Simulation summary

As measured, Ta2FeO6 (P42/mnm) has a volume of 11.58 Å³/atom (diffraction).
Q: What does PBE+U give for trirutile Ta<sub>2</sub>FeO<sub>6</sub>?
A: The V/N is 12 A^3/atom.

Q: What does PBEsol give for Nb<sub>3</sub>Ti<sub>2</sub>HfC<sub>5</sub>N (Cm, #8)?
A: The V/N is 11 A^3/atom.

Task: estimate the PBEsol result for RhNiAl2 (C2/m).
Answer: V/N 13 A^3/atom

Task: estimate the PBEsol result for Ca3AsPO8 (R3m) (+3% uniaxial strain along [11-20]).
Answer: V/N 12 A^3/atom

Task: estimate the PBEsol result for IrRu (P4/mmm, #123) (+0.75% biaxial strain in the (001) plane).
Answer: V/N 14 A^3/atom

Task: estimate the SevenNet-l3i5 (machine-learned potential) result for In<sub>4</sub>O<sub>4</sub>TeSe (Cmmm, #65).
Answer: V/N 17 A^3/atom

Measurements on CoO (Fm-3m) find a volume of 9.68 Å³/atom (diffraction).
Q: What does PET-OMat-S (machine-learned potential) give for CoO (P4<sub>2</sub>/mmc, #131)?
A: The V/N is 12 A^3/atom.

Task: estimate the PET-MAD-S 1.6+D3(BJ) (machine-learned potential) result for K<sub>4</sub>Ag<sub>2</sub>AsBi (Amm2, #38) (-1.5% biaxial strain in the (001) plane).
Answer: V/N 31 A^3/atom